DFT results

crystal  space group  case  functional  remark  result  expt.
tetragonal MgSn5O6  P4mm  (001) in-plane biaxial strain of -0.75%  r2SCAN+D3(BJ)  -  volume 17.2 Å³ per atom  -
tetragonal In5AlP6  P-4m2  3 GPa  vdW-DF  doubtful: the result may owe much to the strain of another method's geometry  mean electron effective mass 0.12 electron masses  -
hexagonal K2HgAs  P63/mmc  (10-10) in-plane biaxial strain of +2%  PBEsol  -  lattice constant c 10.72 Å; density 4.707 g/cm³; mean distance to the nearest neighbour 3.168 Å; shortest distance from K to its first shell of neighbours 3.415 Å; longest distance from K to its first shell of neighbours 3.611 Å; strain normal to the (10-10) plane -1.785 %  -
tetragonal CdCl2  P-4m2  -  HSEsol  -  calculated smallest direct gap 4.201 eV  CdCl2 (R-3m): band gap 6.4 eV (single crystal, near-normal-incidence reflectance)
zinc-blende AlAs  F-43m  under +3% shear between [001] and [110]  PBE  -  hole mass (harmonic mean over directions) 0.232 m_e; energy relative to the unstrained cell 3.386 meV/atom; shear stress 1.536 GPa  -
rhombohedral Ta5Al2C3  R-3m  -  PBE  -  formation energy -0.60 eV per atom  -
monoclinic W2MoSi6  C2/m  (010) in-plane biaxial strain of -1%  r2SCAN  -  volume 13.2 Å³ per atom  -
orthorhombic CaSnZr2O6  Pmm2  -  LDA  -  hole mass (harmonic mean over directions) 1.396 m_e  -
hexagonal In2VCS  P-6m2  -  RPBE  -  net magnetic moment 0.14 μB per atom  -
rhombohedral YGaO3  R-3c  -  PBE  without LO-TO splitting  highest zone-center phonon frequency 669 cm⁻¹  -
monoclinic NbPtSe4  P2/m  8 GPa  GFN1-xTB (tight binding)  doubtful: it relaxed to a cell whose proportions differ from the given one's by over 8%  volume 16.4 Å³ per atom  -
TiSi3C4  P3m1  -  LDA  -  elastic constant C13 100.3 GPa; elastic constant C33 416.5 GPa; elastic constant C44 52.51 GPa; Poisson's ratio (Hill average) 0.293; longitudinal speed of sound in a polycrystal 9.998 km/s; transverse speed of sound in a polycrystal 5.409 km/s  -
CsCl-type TiAl  -  -  SCAN  -  density of states within about 0.2 eV of the Fermi level 0.946 states/eV per atom; mean Fermi velocity 3.174 10⁵ m/s  -
CaTi2O4  Cmcm  +1.6% uniaxial strain along [010], other dimensions held  PET-OMat-S (machine-learned potential)  -  energy relative to the unstrained cell 2.486 meV/atom; uniaxial stress, positive in tension 4.509 GPa  -
trigonal AlBN2  P3m1  (0001) in-plane biaxial strain of -3.6%  PBE  -  volume 7.9 Å³ per atom  -
LaTe3  -  sheet, +0.5% biaxial strain in its plane  PET-MAD-S 1.6 (machine-learned potential)  -  energy relative to the unstrained cell 0.641 meV/atom; mean in-plane stress, positive in tension 0.817 N/m  -
monoclinic Ta7NbC8  C2/m  -  PET-OMat-S (machine-learned potential)  -  volume 11.3 Å³ per atom  -
rutile VO2  P42/mnm  +1.6% equibiaxial strain in (100), other strain components zero  r2SCAN  -  calculated band gap 0.00 eV  unstrained VO2 (phase not stated): band gap 0.6 eV (insulating phase)
CdHgS2  P3m1  +2.4% biaxial strain in the (10-10) plane, other dimensions held  LDA  -  lowest optical phonon at the zone centre (negative if imaginary) 35.02 cm⁻¹  -
rhombohedral BiSb  R3m  +4.5% equibiaxial strain in (11-20), other strain components zero  PBEsol  -  mean distance to the nearest neighbour 3.034 Å; shortest distance from Sb to its first shell of neighbours 3.034 Å; longest distance from Sb to its first shell of neighbours 3.644 Å  -
cubic VFeCoGe  F-43m  -2.25% [111] uniaxial strain  PBE  -  density of states within about 0.2 eV of the Fermi level 0.501 states/eV per atom; mean Fermi velocity 1.927 10⁵ m/s; spin polarisation near the Fermi level 83.33 %; largest spin moment on one atom 1.076 μB; energy relative to the unstrained cell 5.909 meV/atom; uniaxial stress, positive in tension -7.026 GPa  -
cubic CdZnSc4O8  F-43m  -  PBEsol  doubtful  hole mass (harmonic mean over directions) 0.909 m_e  -
Cs2IBr  P4/mmm  -  PBE+D3  -  volume 47.3 Å³ per atom  -
orthorhombic MnFe3Co2Ni2  Fmmm  (001) in-plane biaxial strain of -1%  PET-OMat-S (machine-learned potential)  -  volume 11.5 Å³ per atom  -
MnFe2Pd4Ni5  Pmm2  -  PET-OMat-S (machine-learned potential)  -  formation energy -0.09 eV per atom  -
CsCl-type LiAg  -  -  r2SCAN+rVV10  -  density of states within about 0.2 eV of the Fermi level 0.282 states/eV per atom  -
tetragonal Ag2ClF  P4/mmm  -  PET-MAD-S 1.6 (machine-learned potential)  -  volume 18.2 Å³ per atom  -
orthorhombic Ti2GeO6  C222  -  mBJ  doubtful  mean electron effective mass 2.06 electron masses  -
tetragonal TlKMnF4  I4mm  -  PBEsol  -  net magnetic moment 0.71 μB per atom  -
tetragonal Ge2SeTe  P4/mmm  1 GPa  r2SCAN  -  lattice constant a 4.082 Å; lattice constant c 5.774 Å; density 6.071 g/cm³; mean distance to the nearest neighbour 2.887 Å; shortest distance from Te to its first shell of neighbours 2.887 Å; longest distance from Te to its first shell of neighbours 2.887 Å  -
PbHg3Se2Te2  R3m  -  PET-OMat-S (machine-learned potential)  -  formation energy -0.11 eV per atom  -
monoclinic VNbO4  P21  -  r2SCAN  -  formation energy -2.81 eV per atom  -